First-principles data

When ordered In0.5Al0.5P (space group No. 26) is calculated with HSE06 hybrid DFT, the calculated minimum direct band gap is 2.41 eV. In the lab, In0.5Al0.5P (zincblende random alloy, F-43m) shows a smallest direct gap of 2.6 eV (film, low-temperature optical absorption).

We ran r2SCAN meta-GGA on BaNaO6Ta2 (space group No. 225) and found that its modulus of rigidity (G) is 113 GPa and its elastic modulus (E) is 287 GPa.

When Cl6Cs2GeNi (space group No. 225) is calculated with r²SCAN+rVV10, the crystallographic density Dx is 3.91 g/cm³ and the energy of cohesion is 3.44 eV per atom.

We ran r²SCAN+U fit to orders on Co3Fe9O16 (space group No. 115) (transition: Curie) and found that its TC^MFA (total-energy mapping) is 420 K, its Curie-Weiss temperature from energy mapping is -320 K, its spin-wave bandwidth from exchange constants fitted to magnetic orderings is 105 meV and its spin stiffness D (fit to magnetic orderings) is 186 meV Å².

We ran DFT (PBE) on AlDyO3 perovskite (remark: 4f moments left out) and found that its magnetic moment per atom is 0.00 μ_B/atom.

When GePbTeZr (space group No. 129) is calculated with r2SCAN meta-GGA, the crystallographic density Dx is 7.97 g/cm³, the E_compound − E_competing phases is 73 meV/atom, the energy of cohesion is 4.28 eV per atom and the D(EF) is 0.44 per eV per atom.

When BaO4Y2 (space group No. 227) is calculated with r2SCAN meta-GGA, the magnetic moment per atom is 0.00 μ_B/atom.

When α-La2S3 is calculated with r²SCAN+rVV10, the mean atomic volume is 24.9 Å3/atom. Experiment gives it a volume of 25.78 Å³/atom (diffraction).

We ran r²SCAN+U (U by linear response) on FeCO3 (space group C2/c) and found that its Eg (r2SCAN+U, own U, V = 0) is 5.05 eV.

When Gd2LuRhS6 (space group No. 14) is calculated with r2SCAN meta-GGA (remark: the magnetic order is undecided), the maximum local magnetic moment is 6.97 μ_B, the magnetization is 0.00 T and the energetic preference for ferromagnetism over the lowest-lying alternative ordering is 0.0 meV per magnetic atom.

We ran DFT (PBE) on F3IPb2 (space group No. 164) and found that its crystallographic density Dx is 7.72 g/cm³, its E_compound − E_competing phases is 74 meV/atom and its energy of cohesion is 3.65 eV per atom.

When Fe3N (space group No. 20) is calculated with r2SCAN meta-GGA, the calculated E_gap is 0.00 eV.